According to r²SCAN, Ta3Sr2KO9 (P4/mmm, tetragonal) has a net magnetization of 0.00 μB/atom.

At the HSE06 level, cubic barium stannate (temperature: 300) shows a maximum directional lattice thermal conductivity κ_lat at T = 300 K (BTE with HSE06 force constants) of 8.01 W m-1 K-1, a mean lattice contribution to the thermal conductivity at 300 K with all elements monoisotopic (Boltzmann equation, HSE06) of 8.09 W m-1 K-1, a four-phonon scattering rate normalized to the total rate for heat-carrying phonons at 300 K (BTE at the HSE06 level) of 13.6 %, a phonon mean free path at 50% cumulative lattice thermal conductivity at 300 K (BTE, HSE06) of 11.5 nm, an a-axis lattice thermal conductivity at 300 K (BTE, HSE06) of 8.01 W m-1 K-1 and a lattice thermal conductivity along the b axis at 300 K from the Boltzmann transport equation with HSE06 of 8.01 W m-1 K-1. When BaSnO3 (Pm-3m) is measured, the thermal conductivity is 9.7 W/(m K) (polycrystal, 95% dense, 295 K, from thermal diffusivity and heat capacity).

At the r2SCAN+rVV10 level, PbInTeI (R3m) shows a net magnetization of 0.00 μB/atom.

According to r²SCAN, AlPt2O2(01-11) (P-3m1, trigonal) has a specific surface energy of 1.35 J/m2.

At the r²SCAN level, Ag3Cd3In (I4mm) shows a V/N of 19.6 A^3/atom.

According to r²SCAN, Ru2ScGe (Fm-3m, cubic) has a modulus of rigidity of 82 GPa and a tensile modulus of 217 GPa.

According to r2SCAN+rVV10, Ag4Sr3Ba3Te14 (P-3, trigonal) has a heat of formation of -1.05 eV/atom.

At the HSEsol level, AlGaZnSiAs4 (I-4, tetragonal) shows a V/N of 21.8 A^3/atom.

At the HSE06 level, CuAlTe2 (P-4m2) shows a computed lowest direct bandgap of 1.64 eV and a computed band gap with SOC of 1.42 eV. Measurements on CuAlTe2 (I-42d) find a band gap of 2.06 eV.

At the r²SCAN level, TaTiBaRbO6 (P63/mmc, hexagonal) shows a net magnetization of 0.00 μB/atom.

At the r2SCAN with the coupling to phonons level, AgPt2Sr2 (Immm, orthorhombic) shows an electronic heat capacity coefficient γel (r2SCAN functional) of 4.51 mJ/(mol K²).

At the PBEsol level, AlGaNb2Ti4H2(1 0 1) (I4/mmm, tetragonal) shows a specific surface energy of 2.06 J/m2.

At the r2SCAN+rVV10 level, GeSb2 (P-3m1, trigonal) shows a net magnetization of 0.00 μB/atom.

At the HSE06 level, TlPbZrTaO6 (Aem2) shows a computed lowest direct bandgap of 3.42 eV and a density of 9.33 g/cc.

At the r2SCAN+U level, Mo2BiLu3O12(1 1 0) (C2, monoclinic) shows a specific surface energy of 0.81 J/m2.

At the HSE06 level, SnZnCd2Cs2Sb4 (P42/mcm, tetragonal) (NM calculation) shows a V/N of 35.1 A^3/atom.

At the HSE06 level, chalcopyrite ZnSiP2 (I-42d) shows an assured p-type complexity factor at the HSE06 level of 1.1, an assured HSE06 hole DOS effective mass of 0.51 mₑ, an electron Fermi-surface complexity factor calculated with the HSE06 hybrid functional of 1.4, a smallest principal electron effective mass (HSE06) of 0.27 mₑ, a HSE06 electron effective mass along the heaviest direction of 0.79 mₑ and a smallest HSE06-calculated vertical energy difference between the electron band and the next band near the CB edge of 0.44 eV.

According to r²SCAN, HfNi2Te2 (Pnma, orthorhombic) has a bulk modulus of 32 GPa.

According to HSE06, CdRb2GeS4 (Pca21, orthorhombic) has a computed lowest direct bandgap of 3.35 eV.

At the r2SCAN+rVV10 level, Hf3Te2Se4 (P31m, trigonal) shows a V/N of 27.4 A^3/atom.

According to r2SCAN, for the best-conducting or the mean polarisation, YSiI (P-3m1) (remark: above a zero of ε1 at 2.38 eV that is too damped to count) has a lowest plasmon energy for the electric field along the most conductive direction or averaged over directions of 16.09 eV.

At the r2SCAN+rVV10 level, Ba6PdTe3 (P-3m1) shows a net magnetization of 0.00 μB/atom.

According to r²SCAN, CoB (cobalt monoboride) (Pnma, orthorhombic) has a direction-averaged CLTE at 300 K (full QHA with r2SCAN) of 7.8 ppm/K and an absolute ratio of negative- to positive-Grüneisen mode contributions to thermal expansion at 300 K, calculated with r²SCAN of 0.00 %.

At the r²SCAN level, Ni2MnS3 (P-3m1) shows a net magnetization of 0.00 μB/atom.

At the r²SCAN level, Nb3TiHf2O9N3(2 0 -1) (P21, monoclinic) shows a specific surface energy of 1.52 J/m2.

At the r²SCAN level, Ga3Cd7Sb3S7 (Pmm2, orthorhombic) shows a V/N of 26.4 A^3/atom.

At the r²SCAN level, Bi2Se2S (R-3m) shows a bulk modulus of 23 GPa.

According to r²SCAN, Ir8MgSc4Lu3 (P4/mmm, tetragonal) has a resistivity ρ at 300 K of 2.6 uOhm cm.

At the HSE06 level, Ga2NiAg2Te5 (C2, monoclinic) shows a heat of formation of -0.36 eV/atom.

According to r2SCAN with the gap of HSE06, with independent particles, ScY2TlK2S6 (C2/m, monoclinic) (gap: HSE06, wavelength: 193, period: 100, width: 30, height: 150) has a n_film(193 nm) of 1.94 and an optical constant k of the film at 193 nm of 1.57.

At the r²SCAN level, IrLa6O12 (R-3, rhombohedral) shows a net magnetization of 0.00 μB/atom.

According to r2SCAN, with independent particles, TaNiB2 (Pnma) has an optical constant k of the film at 193 nm of 2.05, a n_film(193 nm) of 2.08 and a thickness for OD 3 at 193 nm of 51 nm.